* Y4MnGa12 in Im-3m: r2SCAN (remark: the magnetic order is undecided) highest magnetic moment on any atom 2.97 μB, μ$_{0M}$ 0.09 T, magnitude of the spin polarisation of the Fermi-level density of states 12 %
* Co$_4$MnTh in Cmmm: r2SCAN highest magnetic moment on any atom 3.56 μB, μ$_{0M}$ 1.19 T, magnitude of the spin polarisation of the Fermi-level density of states 58 %, E(lowest non-FM order) − E(FM) 77 meV per magnetic atom
* monoclinic ferric arsenate: r2SCAN highest magnetic moment on any atom 3.79 μB, μ$_{0M}$ 0.00 T, E(lowest non-FM order) − E(FM) -50 meV per magnetic atom [experiment: ordered moment = 4.01 μB (for Fe, 4.2 K, time-of-flight neutron powder diffraction)]
* Al$_2$Fe$_3$Ge in P6$_3$/mmc: r2SCAN highest magnetic moment on any atom 2.31 μB, μ$_{0M}$ 0.00 T, magnitude of the spin polarisation of the Fermi-level density of states 0.00 %, E(lowest non-FM order) − E(FM) -54 meV per magnetic atom